| compound | symmetry | case | measured | functional | remark | result |
|---|---|---|---|---|---|---|
| La₂RuVO₆ | P4/mmm, no. 123 | - | - | PBE | - | V/N 12 Å³ per atom |
| cubic Li₃Bi | Fm3̄m, no. 225 | uniaxially strained by -2.25% along [111], zero transverse strain | - | PBEsol | - | conduction-band effective mass 0.35 mₑ |
| LiFeS₂ | C2/m, no. 12 | +3% (001) biaxial strain | - | PBEsol | doubtful | DOS near EF (about ±0.4 eV) 0.722 states/eV per atom; energy difference ΔE with respect to the unstrained lattice 15.91 meV atom⁻¹ |
| Pb₂SnTiO₆ | Pmm2, no. 25 | - | - | PBEsol | doubtful: it includes the strain energy of another functional's geometry | formation energy from the elements -1.9 eV/atom |
| CoAl₃ | Pm3̄m, no. 221 | -1.2% [111] uniaxial strain | - | SevenNet-l3i5 (machine-learned potential) | - | energy difference ΔE with respect to the unstrained lattice 0.834 meV atom⁻¹; axial stress under uniaxial loading (tensile positive) -1.651 GPa |
| VSe₂ | - | two-dimensional structure, biaxially strained in plane by +2.4% | - | PBE | not the ground state; doubtful | magnetic moment 0.3 μB/atom |
| ScAgSe2 | P212121 | on the lattice of LuAgSe2 | - | r2SCAN | - | conduction-band effective mass 1.84 mₑ |
| NaLi₂CuO₂ | I4mm, no. 107 | (001) plane strained biaxially by +3%, remaining dimensions unchanged | - | PBEsol | - | mean nearest-neighbor separation 1.949 Å; shortest center-to-vertex distance in the Cu coordination polyhedron 1.800 Å; longest Cu bond length in the first coordination shell 1.816 Å |
| Eu₂SiO₄ | P2₁/c, no. 14 | - | ordered moment 6.45 μB (for Eu, saturation magnetization per Eu ion) | PBE+U | - | highest spin magnetic moment among all atomic sites 6.740 μ_B |
| WVS₃Se | P3m1, no. 156 | - | - | rVV10 | - | DOS near EF (about ±0.4 eV) 0.248 states/eV per atom; spin polarization near the Fermi level -31.71 %; highest spin magnetic moment among all atomic sites 0.749 μ_B |
| rutile SnO2 | P42/mnm | - | volume 11.97 Å³/atom (diffraction) | LAK | - | V/N 12 Å³ per atom |
| SnPbSi₆ | P4̄2m, no. 111 | using the SnGeSi₆ cell parameters | - | PBE | without LO-TO splitting | ω_max(Γ) 485 cm^-1 |